Calculated properties

Within SevenNet-0+D3(BJ) (machine-learned potential), Ru2SnSeS2 in Pc, #7 (remark: without LO-TO splitting) is found to have a top zone-centre optical mode of 374 cm-1.

Within PBEsol, ordered W0.5Mo0.5 in Cmme, #67 (under biaxial strain of +2% in the (100) plane) is found to have an atomic volume of 16 Å3/atom.

Within r2SCAN, ordered Zr0.5Hf0.5Si0.5Ge0.5 in Pmm2, #25 is found to have a DOS within ~0.2 eV of E_F of 0.369 states/eV per atom.

Within PBEsol, Cs4SnS4 in P-43m, #215 is found to have a lowest optical phonon frequency at Γ (imaginary shown as negative) of 29.78 cm-1, an average high-frequency dielectric constant of 3.865, an isotropically averaged refractive index n(λ → ∞) of 1.966 and a birefringence (n_e − n_o) of 0.000.

ordered AlSe0.5S0.5 in Pmn21, #31 (uniaxial strain ε = -0.5% along [001]) was studied in PBE, where its maximum distance from Se to its first-shell neighbors equals 2.477 Å and its average transverse strain equals 0.223 %.

rhombohedral MoS2 (uniaxial strain ε = +3.6% along [11-20]) was studied in PET-OMat-S+D3(BJ) (machine-learned potential), where its atomic volume equals 18 Å3/atom. Measurements on unstrained MoS2 (R3m) find a volume of 17.73 Å³/atom (diffraction).

Zn4ZrP2As2 in P4/mmm, #123 was studied in rev-vdW-DF2, where its DOS within ~0.2 eV of E_F equals 0.180 states/eV per atom.

cubic perovskite TlMnF3 was studied in PBE (remark: doubtful), where its harmonic average of the effective mass of holes over crystal directions equals 3.627 m0.

Within r2SCAN, SrPbCrNbO6 in F-43m, #216 (under biaxial strain of -2.25% in the (001) plane) is found to have a largest on-site spin moment of 2.739 μB.

Within MACE-MPA-0 (machine-learned potential), Hf2ZrNbO8 in P-4m2, #115 (remark: without LO-TO splitting) is found to have a top zone-centre optical mode of 656 cm-1.

Within PBEsol, LiMgAs in P4/nmm, #129 (keeping the LiMgSb lattice) is found to have a B_0 of 19 GPa.

Within PBE0, ordered Mg0.5Cd0.5Se0.75Te0.25 in P3m1, #156 (under biaxial strain of +1.2% in the (0001) plane) is found to have a calculated band gap of 2.5 eV.

Within PBEsol, Hg3Sb2 in Pn-3m is found to have an E_form of 0.2 eV per atom.

AgCu5I6 in Pm, #6 (uniaxial strain ε = +1.5% along [010]) was studied in PBE, where its length of lattice vector a equals 7.509 Å, its unit-cell parameter b equals 4.408 Å, its cell parameter along the c axis equals 10.68 Å, its mass density equals 5.574 g/cm^3, its average nearest-neighbour interatomic distance equals 2.653 Å and its shortest center-to-vertex distance in the I coordination polyhedron equals 2.626 Å.

Within PET-OMAD-S (machine-learned potential), WTeSe6 in R-3, #148 is found to have an elastic tensor component C44 of 33.22 GPa, a VRH Poisson's ratio of 0.333, an isotropic aggregate V_P of 3.208 km s⁻¹, a polycrystalline transverse sound velocity of 1.605 km s⁻¹ and an elastic Debye temperature θ_D of 186.5 K.

corundum-type Cr2O3 (uniaxial ε_[0001] = -2.25%, ε_⊥ = 0) was studied in LDA, where its net magnetic moment μ equals 0.0 μB/atom.

Ga3Al2As5 in I-4m2 was studied in LAK, where its CBM effective mass equals 0.10 m0.

Mo3Ag in Pm-3m was studied in PET-OMat-S (machine-learned potential), where its atomic volume equals 16 Å3/atom.

Within PBEsol, ordered RuPdGe0.5Si1.5 in Pm, #6 is found to have an E_form of -0.6 eV per atom.

Within PET-MAD-S 1.6 (machine-learned potential), YSc2InN4 in I4/mmm, #139 (uniaxial strain ε = +0.75% along [100]) is found to have an atomic volume of 13 Å3/atom.

Within PBE, In2Ga3P5 in C2 (on the lattice of In2Ga3As5) is found to have an elastic Debye temperature θ_D of 337.3 K.

B4NPAs2 in R3m, #160 was studied in PET-MAD-S 1.6 (machine-learned potential), where its B_0 equals 170 GPa.

Within MACE-MPA-0 (machine-learned potential), Co3Ag3Ga2 in Pmmm, #47 is found to have an E_form of 0.2 eV per atom.

Within PBEsol, ordered FeGe1.5Si0.5 in Fmm2, #42 (strained +1.5% in shear between [001] and [010]) is found to have an average nearest-neighbour interatomic distance of 2.460 Å, a shortest center-to-vertex distance in the Ge coordination polyhedron of 2.471 Å and a maximum distance from Ge to its first-shell neighbors of 3.134 Å.